Calculated properties

Calculations on 10H-ZnS (P6<sub>3</sub>mc, no. 186) (biaxially strained by -1.6% in the (0001) plane) with PBE yield a mean electron effective mass of 0.17 m_e. As measured, unstrained ZnS (F-43m) has an electron mass of 0.2 m_e (infrared cyclotron resonance in pulsed fields). With r²SCAN, we obtain for double perovskite Rb<sub>2</sub>KScF<sub>6</sub> (Fm-3m, no. 225) a mean electron effective mass of 0.53 m_e. Calculations on CaTaO<sub>3</sub> (Pm-3m, no. 221) with PBE yield a density of 6.860 g/cm³, a mean distance to the nearest neighbour of 2.178 Å, a lattice constant a of 4.023 Å and a mean distance from the Ca site to its 12 nearest neighbours of 2.845 Å. With PBE, we obtain for SnSi7 (Cm) a volume of 22 Å³/atom. With SevenNet-0 (machine-learned potential), we obtain for LaFe<sub>2</sub>Pb<sub>2</sub> (I4/mmm, no. 139) a volume of 22 Å³/atom. With PBE+D3(BJ), we obtain for ZrWS<sub>3</sub>Te (P3m1, no. 156) a density of states within about 0.2 eV of the Fermi level of 0.607 states/eV per atom. With HSE06@PBE, we obtain for a sheet of Bi2S3 a theoretical smallest direct gap of 2.055 eV. With PET-MAD-S 1.6+D3(BJ) (machine-learned potential), we obtain for ordered Cd<sub>0.5</sub>Hg<sub>0.5</sub>Br<sub>2</sub> (P-4m2, no. 115) (biaxially strained by +2% in the (001) plane) an energy relative to the unstrained cell of 1.744 meV/atom and a mean in-plane stress, positive in tension of 0.378 GPa. Calculations on Pt<sub>2</sub>Ni<sub>2</sub>GeSi<sub>3</sub> (Pm, no. 6) with PET-OMat-S (machine-learned potential) yield a shear modulus (Hill average) of 62.26 GPa, a Young's modulus (Hill average) of 165.0 GPa, a Poisson's ratio (Hill average) of 0.325, a longitudinal speed of sound in a polycrystal of 4.956 km/s, a transverse speed of sound in a polycrystal of 2.524 km/s and an elastic Debye temperature of 348.5 K. With HSEsol, we obtain for AlP (P-6m2, no. 187) a theoretical band gap of 0.0 eV. As measured, AlP (F-43m) has a band gap of 2.5 eV (300 K). With vdW-DF-C09, we obtain for a sheet of ordered W<sub>0.5</sub>Mo<sub>0.5</sub>Se<sub>2</sub> a theoretical band gap of 1.6 eV. Calculations on ordered AlP<sub>0.5</sub>As<sub>0.5</sub> (P3m1, no. 156) with PBE yield a volume of 22 Å³/atom. Calculations on V<sub>2</sub>O<sub>5</sub> (I4/mmm, no. 139) (cell parameters taken from Ta<sub>2</sub>O<sub>5</sub>) with PBE yield a density of states within about 0.2 eV of the Fermi level of 0.405 states/eV per atom. With PBEsol, we obtain for Ca<sub>2</sub>TiSnO<sub>6</sub> (I4/m, no. 87) (cell parameters taken from Pb<sub>2</sub>TiSnO<sub>6</sub>) (remark: without LO-TO splitting) a highest zone-center phonon frequency of 720 cm-1. Calculations on Y2TaAsO8 (Cm) (-1% biaxial strain in the (100) plane) with PBE yield a theoretical band gap of 2.7 eV. With PBE+D3(BJ), we obtain for orthorhombic SiS<sub>2</sub> (Ibam, no. 72) a lowest optical phonon at the zone centre (negative if imaginary) of 83.70 cm⁻¹, a mean electronic relative permittivity of 4.275 and a long-wavelength refractive index (mean over directions) of 2.067.